{"compound": "cubic nitrogen dioxide", "method": "PET-OMat-S+D3(BJ) (machine-learned potential)", "remark": "without LO-TO splitting", "ω_max(Γ) [cm^-1]": 1788, "experimental value": "highest zone-centre phonon = 1724 cm⁻¹ (Raman)"}
{"compound": "In2Al3As5", "space_group": "I-4m2", "system": "at 1 GPa", "method": "CAM-B3LYP", "remark": "without LO-TO splitting", "ω_max(Γ) [cm^-1]": 396}
{"compound": "orthorhombic MgAgCa2", "space_group": "Amm2", "method": "PBEsol", "remark": "without LO-TO splitting", "ω_max(Γ) [cm^-1]": 239}
{"compound": "ZrSi2", "space_group": "Cmcm", "method": "HISS", "remark": "without LO-TO splitting", "ω_max(Γ) [cm^-1]": 468}
{"compound": "Ti4WRu3", "space_group": "P4/mmm", "system": "on the lattice of Ti4WCo3", "method": "r2SCAN", "remark": "without LO-TO splitting", "ω_max(Γ) [cm^-1]": 417}
{"compound": "trigonal ScLuN2", "space_group": "P3m1", "method": "PET-OMat-S (machine-learned potential)", "remark": "without LO-TO splitting", "ω_max(Γ) [cm^-1]": 612}
{"compound": "orthorhombic Sn3Co6V2Ti", "space_group": "Immm", "method": "r2SCAN", "remark": "without LO-TO splitting", "ω_max(Γ) [cm^-1]": 274}
{"compound": "rhombohedral IrRbSe2", "space_group": "R-3m", "method": "BLYP", "remark": "without LO-TO splitting", "ω_max(Γ) [cm^-1]": 192}
{"compound": "tetragonal Bi3Au4AgBa2", "space_group": "P-4m2", "method": "PET-OMAD-S (machine-learned potential)", "remark": "without LO-TO splitting", "ω_max(Γ) [cm^-1]": 129}
{"compound": "cubic GaPd3", "space_group": "Pm-3m", "method": "HSE06", "remark": "without LO-TO splitting", "ω_max(Γ) [cm^-1]": 221}
{"compound": "hexagonal Rh3LuB2", "space_group": "P6/mmm", "method": "PBEsol", "remark": "without LO-TO splitting", "ω_max(Γ) [cm^-1]": 625}
{"compound": "orthorhombic NiMnO2", "space_group": "Cmmm", "system": "pressure: 12 GPa", "method": "SevenNet-0 (machine-learned potential)", "remark": "without LO-TO splitting", "ω_max(Γ) [cm^-1]": 432}